Formula, Space group, Method, Volume [Å³/atom], measured
MgNi3C, Pm-3m, r2SCAN, 10.8, -
Ba5Ag2Au5, C2/m, r2SCAN, 31.4, -
scandium zirconium rhodium boride (Sc2ZrRh5B2), "P4/mbm, #127", r2SCAN, 14.1, -
Ti3Ni3GeSi2, P-62m, r2SCAN, 13.2, -
intermetallic Sr2PtCu, "P21/m, #11", r2SCAN, 27.1, -
intermetallic BaMg3Ga, "P21/m, #11", r2SCAN, 27.8, -
intermetallic Zr5Co2Pt, "I4/mcm, #140", r2SCAN, 18.5, -
intermetallic Ba4RhAu2, "C2/m, #12", r2SCAN, 39.1, -
aluminum chromium selenide (Al2Cr4Se9), "P-3c1, #165", r2SCAN, 20.2, -
intermetallic ScPt3, "P63/mmc, #194", r2SCAN, 15.8, ScPt3 (Pm-3m): volume = 15.45 Å³/atom (diffraction)
ZrRuAl, Cmcm, r2SCAN, 17.1, -
intermetallic La2Co, "P-1, #2", r2SCAN, 29.0, -
intermetallic Ca3Mg2Zn7, "R-3m, #166", r2SCAN, 19.7, -
magnesium aluminum oxide (MgAl6O10), "Cm, #8", r2SCAN, 9.3, -
copper germanide (Cu10Ge3), "P63/m, #176", r2SCAN, 12.5, -
bismuth copper tin selenide (Bi2CuSnSe5), "Cmc21, #36", r²SCAN+rVV10, 25.7, -
Y5Ag2Si2, Cmce, r2SCAN, 24.5, -
Sr5As3F, "I4/mcm, #140", r²SCAN+rVV10, 28.3, -
intermetallic ZrNi2Ga2, "P4/nmm, #129", r2SCAN, 14.7, -
AuSO4, "C2/c, #15", r2SCAN, 14.4, AuSO4 (Pbca): volume = 14.71 Å³/atom (diffraction)
lithium iridium oxide (Li5IrO5), "C2/m, #12", r2SCAN, 9.3, -
intermetallic PtIn3, "Cmcm, #63", r2SCAN, 21.6, -
C12H11I2N2ORh, "P-1, #2", r²SCAN+rVV10, 12.5, -
C15H15BrO3, P21, r²SCAN+rVV10, 9.5, -